Simulation summary

| Crystal | Symmetry | System | Functional | Remark | Result | measured |
|---|---|---|---|---|---|---|
| MgCdSSe | Pmm2 | -2% biaxial strain in the (001) plane | PET-OMAD-S (machine-learned potential) | - | energy relative to the unstrained structure 2.818 meV per atom; average in-plane stress (σxx + σyy)/2 (tensile > 0) -0.918 GPa | - |
| CoNi3Si8 | #12 | -1% (100) biaxial strain | PBEsol | - | a-axis lattice constant 12.64 Å; cell length b 3.755 Å; c 6.480 Å; density 5.042 g/cm³; mean distance to the closest neighbouring atom 2.294 Å; shortest Ni–neighbor distance in the first coordination shell 2.303 Å | - |
| HfNbO4 | #65 | - | SevenNet-0 (machine-learned potential) | - | volume per atom 12.6 Å³/atom | - |
| Sr2CuWSe6 | #225 | - | PBE | - | density 5.907 g/cm³; mean distance to the closest neighbouring atom 2.709 Å; a-axis lattice constant 10.03 Å; average nearest-neighbor distance at the 2-coordinate Se site 2.507 Å | - |
| AlB2N3 | #186 | -0.5% (0001) biaxial strain | PET-MAD-S 1.6 (machine-learned potential) | - | volume per atom 7.3 Å³/atom | - |
| Si4GeC3 | P-43m | -0.5% uniaxial strain along [111] | PBE | doubtful | N(E) within ~0.2 eV of EF 0.115 states/eV per atom | - |
| InGaSe2 | #160 | - | r²SCAN+D3(BJ)-ATM | - | frequency of the lowest Γ-point optical mode (negative values denote imaginary frequencies) 48.69 1/cm | - |
| SnSi5Ge6 | #5 | -2% (010) biaxial strain | PET-MAD-S 1.6 (machine-learned potential) | - | energy relative to the unstrained structure 6.785 meV per atom; average in-plane stress (σxx + σyy)/2 (tensile > 0) -2.535 GPa | - |
| Sc3LuN | #221 | - | PBEsol | without LO-TO splitting | highest optical phonon frequency at Γ 332 1/cm | - |
| Tl2MgZnH6 | #225 | +2.4% (110) biaxial strain | PBE | - | computed bandgap 0.71 eV | - |
| Rb2Fe3O4 | C2/c | - | r²SCAN | - | highest spin moment of any atom 3.520 Bohr magnetons | - |
| CdZn4Se5 | #119 | uniaxial [110] strain of +1.6% | PBE | - | volume per atom 24.9 Å³/atom | - |
| Ga2PAs | P-4m2 | - | LDA | - | elastic stiffness coefficient c33 129.0 GPa; elastic stiffness coefficient c44 63.85 GPa; Poisson's ratio from the Hill-averaged bulk and shear moduli 0.242; theoretical Vickers hardness (Hv, empirical model) 7.679 GPa; longitudinal sound velocity vl (polycrystalline) 5.540 km s⁻¹; transverse sound velocity vt of the polycrystalline aggregate 3.232 km s⁻¹ | - |
| AuPAsI | #25 | - | PBEsol | - | N(E) within ~0.2 eV of EF 0.464 states/eV per atom; ⟨vF⟩ 7.350 10⁵ m/s | - |
| Mg2AgCd | #225 | - | LDA | - | formation energy per atom -0.20 eV atom⁻¹ | - |
| Tl3NiF6 | #225 | - | PBE+U | - | volume per atom 17.3 Å³/atom | - |
| CoGe | Pm-3m | - | r²SCAN | - | net spin moment 0.45 Bohr magnetons per atom | - |
| Hf3Si3N8 | #174 | - | HSE03 | - | computed minimum vertical band gap 3.164 eV | - |
| wurtzite-derived MgGeN2 | - | uniaxial [010] strain of +1% | WC | - | computed minimum vertical band gap 2.746 eV | MgGeN2 (Pna21): band gap 4.28 eV (film, optical transmittance) |
| SnGe3 | #164 | -1.6% (0001) biaxial strain | PET-OMat-S (machine-learned potential) | - | energy relative to the unstrained structure 5.235 meV per atom; average in-plane stress (σxx + σyy)/2 (tensile > 0) -1.980 GPa | - |
| InGaP2 | #156 | - | PBEsol | - | a-axis lattice constant 3.987 Å; c 13.19 Å; density 4.507 g/cm³; mean distance to the closest neighbouring atom 2.419 Å; shortest In–neighbor distance in the first coordination shell 2.492 Å; maximum distance from In to its first-shell neighbors 2.545 Å | - |
| K2CaC2O6 | #166 | - | PBEsol | without LO-TO splitting | highest optical phonon frequency at Γ 1419 1/cm | highest zone-centre phonon 1401 cm⁻¹ (Raman spectroscopy) |
| beta′-NbRu | - | at 20 GPa | vdW-DF-C09 | doubtful: the average over energy may be far from the value at the Fermi level itself, and can even change the other way | N(E) within ~0.2 eV of EF 1.084 states/eV per atom | - |
| FeNi2Cu | R3m | - | MACE-MPA-0 (machine-learned potential) | - | formation energy per atom 0.04 eV atom⁻¹ | - |
| BaCaCr2O6 | #123 | -2% (001) biaxial strain | PBE | not the ground state | N(E) within ~0.2 eV of EF 0.648 states/eV per atom; spin polarisation near the Fermi level 93.83 % | - |
| HfZr2NbN4 | #65 | +2.25% (001) biaxial strain | PBEsol | - | N(E) within ~0.2 eV of EF 0.361 states/eV per atom; energy relative to the unstrained structure 18.46 meV per atom; average in-plane stress (σxx + σyy)/2 (tensile > 0) 11.38 GPa | - |
| D03 Cu3Al | Fm-3m | - | EAM (force field) | without LO-TO splitting | highest optical phonon frequency at Γ 267 1/cm | - |
| In3GaO6 | #146 | - | r²SCAN | - | volume per atom 12.0 Å³/atom | - |
| ZrSnO4 | #164 | - | PBE+D3(BJ) | - | volume per atom 13.9 Å³/atom | - |
| CsKMnF6 | #63 | - | PBE+U | - | a-axis lattice constant 5.874 Å; cell length b 15.44 Å; c 7.075 Å | - |
| SnGe5 | P3m1 | at 6 GPa | PBE | - | a-axis lattice constant 4.060 Å; c 9.972 Å; density 5.621 g/cm³; mean distance to the closest neighbouring atom 2.453 Å; shortest Ge–neighbor distance in the first coordination shell 2.421 Å; maximum distance from Ge to its first-shell neighbors 2.600 Å | - |
| MgLu2S4 | Fd-3m | +3.6% biaxial strain in the (001) plane | PBEsol | - | computed bandgap 1.80 eV | - |